DFT results

ZrCa₃O₅ in P3, #143 was studied in DFT (r2SCAN), where its total magnetic moment per atom equals 0.00 Bohr magnetons per atom.

Within r2SCAN+rVV10, the WMgNa₄O₆ (113̄) surface in P1̄, #2 is found to have a surface energy γ of 1.00 J/m^2.

AlIr₅Sc₂B₂ in Cmmm, #65 was studied in DFT (r2SCAN), where its bulk elastic modulus equals 232 GPa.

Co₆Mn₄CrVB₆ in Pmm2, #25 (double counting: fixed, bands: r2scan, kelvin: 600) was studied in r2SCAN+DMFT at 600 K with a fixed double counting, paramagnetic, where its band gap of the paramagnetic state from DMFT equals 0.0 eV, its local magnetic moment at long times in dynamical mean-field theory equals 1.63 μB and its DMFT local moment μ_loc (instantaneous) equals 2.47 μB.

Within r2SCAN+rVV10, K₂MoO₅ in P1, #1 (no spin) is found to have an average volume per atom of 16.0 Å^3/atom.

Within DFT (r2SCAN), MgBa₃Te₄ in P2₁/m, #11 is found to have a ΔE_f of -1.84 eV per atom.

Hg₂XeF₆ in Cmce, #64 was studied in DFT (r2SCAN), where its ΔE_f equals -1.22 eV per atom.

Within DFT (r2SCAN), Be₃Ni₄Co₄Mn₂Ba₂Si₃As₄ in I4/mmm, #139 is found to have a ΔE_f of -0.64 eV per atom.

MnTa3V8N6 in Cm was studied in DFT (r2SCAN), where its total magnetic moment per atom equals 0.00 Bohr magnetons per atom.

Within DFT (r2SCAN), Mn₂LaN₂ in P3̄m1, #164 is found to have a ρ of 6.75 g/cm3, a signed distance to the hull of all other phases (positive above) of 119 meV atom⁻¹, a cohesive energy (E_coh) of 4.79 eV per atom and a DOS(E_F) of 0.17 per eV per atom.

Mo₄Nb₄Sr₃Na₂K₃O₂₄ in C2, #5 was studied in DFT (r2SCAN), where its average volume per atom equals 12.5 Å^3/atom.

Within DFT (r2SCAN), Ca₂BaO₃ in P3̄m1, #164 is found to have a ρ of 4.64 g/cm3, a signed distance to the hull of all other phases (positive above) of 63 meV atom⁻¹ and a cohesive energy (E_coh) of 5.46 eV per atom.

Within DFT (r2SCAN), Zn₃GdO₄ in P2₁/m, #11 (remark: the magnetic order is undecided) is found to have a total magnetic moment per atom of 0.00 Bohr magnetons per atom.

Within DFT (r2SCAN), HgPtCs₂ in Cmcm, #63 is found to have a ΔE_f of -0.19 eV per atom.

Within DFT (r2SCAN), the NiPrGe₃ (131) surface in Cmmm, #65 (no spin) is found to have a surface energy γ of 1.05 J/m^2.

Y2ScN3 in C2/m was studied in DFT (r2SCAN), where its average volume per atom equals 13.8 Å^3/atom.

Within r2SCAN+rVV10, SnVO3F in Pnma is found to have a total magnetic moment per atom of 0.00 Bohr magnetons per atom.

Fe₂Mn₂Cd₃Li₅Rb₇Se₁₄ in F222, #22 was studied in r2SCAN+rVV10, where its average volume per atom equals 26.0 Å^3/atom.

AuGeNbO5 in P21 was studied in DFT (r2SCAN), where its average volume per atom equals 11.9 Å^3/atom.

Within DFT (r2SCAN), MnGeO₄ in Pmma, #51 is found to have a total magnetic moment per atom of 0.00 Bohr magnetons per atom.

PtCa₂GeP₄ in P2/m, #10 was studied in DFT (r2SCAN), where its average volume per atom equals 22.6 Å^3/atom.

Within DFT (r2SCAN), GaAgSiO₅ in P1, #1 is found to have an average volume per atom of 13.2 Å^3/atom.

Within DFT (r2SCAN), Al₂Mn in C2/c, #15 is found to have an average volume per atom of 14.2 Å^3/atom.

GaNb₄C₃ in P6₃/mmc, #194 was studied in PBEsol+DMFT at 600 K with a fixed double counting, where its magnetic-ion character at the poorer band edge in DMFT, set to 0 if gapless or if a wide band determines the gap equals 0.00 %.

Within r2SCAN+rVV10, Sn₂PO₄F in P4̄2₁m, #113 is found to have an average volume per atom of 16.6 Å^3/atom.

Within the RPA on formation and cohesion (on r2SCAN's orbitals), fluorite-type platinum dialuminide is found to have a compound formation energy from RPA total energies of -0.90 eV per atom and a cohesive energy in the random-phase approximation of 4.91 eV per atom. As measured, it has a formation enthalpy of -252 kJ/mol, or -0.8706 eV/atom (quoted from the de Boer and Pretorius compilations).

Within r2SCAN+U, Rh₃FeCu₂O₇ in R3m, #160 is found to have an average volume per atom of 11.5 Å^3/atom.

Within r2SCAN+U, FeF₃ (iron(III) fluoride) in C2, #5 is found to have a rigidity modulus of 28 GPa and a Young's modulus E of 60 GPa.

ordered W₁.₅Mo₁.₅Co₂BeC in F4̄3m, #216 was studied in DFT-PBEsol, where its bulk elastic modulus equals 302 GPa.

Zn3InSi in Cmcm was studied in DFT (r2SCAN), where its total magnetic moment per atom equals 0.00 Bohr magnetons per atom.

Within DFT (r2SCAN), Lu₂CaSrO₅ in Pbam, #55 is found to have a ρ of 7.24 g/cm3 and a cohesive energy (E_coh) of 6.48 eV per atom.

GaHgTeSeI in Cm, #8 was studied in r2SCAN+rVV10, where its calculated E_g (direct) equals 0.76 eV.